Calculated properties

formula & symmetry & system & experimental value & theory & remark & result \\
\hline
Pb$_{2}$TiMnO$_{6}$ & P4/mmm, No. 123 & - & - & DFT-r2SCAN & - & net magnetic moment 0.30 μB/atom \\
MnBi & P6$_{3}$/mmc, No. 194 & -2.25% (11$\bar{2}$0) biaxial strain, out-of-plane dimension fixed & - & DFT (LDA) & - & mean distance to the nearest neighbour 2.700 Å; shortest distance from Mn to its first shell of neighbours 2.689 Å; longest distance from Mn to its first shell of neighbours 2.719 Å \\
TiSe$_{2}$ & - & ultrathin sheet, with the lattice vectors of SnSe$_{2}$ & - & DFT-HSE06 & - & theoretical smallest direct gap 1.073 eV \\
Cs$_{3}$BrI$_{2}$ & C2/m, No. 12 & +3% (010) biaxial strain, out-of-plane dimension fixed & - & SevenNet-l3i5+D3(BJ) (machine-learned potential) & - & energy relative to the unstrained cell 6.524 meV/atom; mean in-plane stress, positive in tension 0.685 GPa \\
Cd2SSe & P3m1 & P3m1 order with 12% unlike pairs & - & PBE+D3(BJ) & doubtful: it includes the strain energy of another functional's geometry & energy relative to the P3m1 order with 25% unlike pairs -0.292 meV/atom \\
Zn$_{2}$HfGeO$_{6}$ & R3, No. 146 & - & - & revPBE & doubtful: it includes the strain energy of another functional's geometry & formation energy -1.89 eV/atom \\
Ga$_{2}$AlP$_{2}$As & P3m1, No. 156 & biaxially strained by -1.2% in the (0001) plane & - & DFT-PBEsol & - & mean electron effective mass 0.36 m_e \\
Si & - & - & - & SCC-DFTB (tight binding) & - & energy relative to the β-tin structure -409.4 meV/atom \\
SnSi$_{4}$C$_{5}$ & P3m1, No. 156 & - & - & GLLB-SC & - & hole mass (harmonic mean over directions) 0.662 m_e \\
V$_{2}$NbCN$_{2}$ & Pm, No. 6 & - & - & MACE-MPA-0 (machine-learned potential) & - & lowest optical phonon at the zone centre (negative if imaginary) 49.19 cm⁻¹ \\
LiC & Immm, No. 71 & biaxially strained by +2% in the (001) plane & - & DFT-PBE & doubtful & hole mass (harmonic mean over directions) 1.921 m_e \\
HfTaSi & Pnma, No. 62 & - & - & DFT-PBE & without LO-TO splitting & highest zone-center phonon frequency 393 cm-1 \\
HfReS$_{3}$Se & P3m1, No. 156 & - & - & DFT (LDA) & - & density of states within about 0.2 eV of the Fermi level 0.468 states/eV per atom \\
YGaN$_{2}$ & P3m1, No. 156 & - & - & DFT (LDA) & - & shear modulus (Hill average) 39.13 GPa; Young's modulus (Hill average) 107.3 GPa; elastic constant C11 200.4 GPa; elastic constant C12 97.70 GPa; elastic constant C13 114.6 GPa \\
Janus SnSSe & - & at p = 4 GPa & - & PBE+D3(BJ) & doubtful & static dielectric constant 21.0 \\
rock-salt SnSe & Fm$\bar{3}$m, No. 225 & - & volume = 27.27 Å³/atom (diffraction) & DFT-r2SCAN & - & volume 27.2 Å³/atom \\
PtNiSi$_{2}$ & Pm, No. 6 & - & - & WC & doubtful: it includes the strain energy of another functional's geometry & formation energy -0.64 eV/atom \\
hexagonal Ba2CsAsBr2 & P-6m2, no. 187 & +0.75% isotropic strain within the (0001) plane & - & DFT-PBEsol & - & theoretical smallest direct gap 1.078 eV \\
K$_{2}$PdF$_{4}$ & I4/mmm, No. 139 & - & - & vdW-DF-cx & - & volume 17.2 Å³/atom \\
SnCdS$_{2}$ & R$\bar{3}$m, No. 166 & with the lattice vectors of PbCdS$_{2}$ & - & DFT-PBEsol & without LO-TO splitting & highest zone-center phonon frequency 229 cm-1 \\
Mg$_{3}$P$_{2}$ & Pn$\bar{3}$m, No. 224 & biaxially strained by +0.75% in the (111) plane & unstrained Mg3P2 (Ia-3): band gap = 1.6 eV (approximate value) & DFT-PBE & - & theoretical band gap 1.04 eV \\
PbAl2TiO6 & I-42m & at 10 GPa & - & AM05 & - & mean electron effective mass 1.37 m_e \\
Ga$_{4}$As$_{3}$Sb & Pmm2, No. 25 & - & - & DFT-r2SCAN & - & bulk modulus 67 GPa \\
KLaRuO$_{4}$ & I4mm, No. 107 & biaxially strained by +1.5% in the (001) plane & - & DFT-PBE & - & density of states at the Fermi level 0.718 states/eV per atom; mean in-plane stress, positive in tension 3.843 GPa \\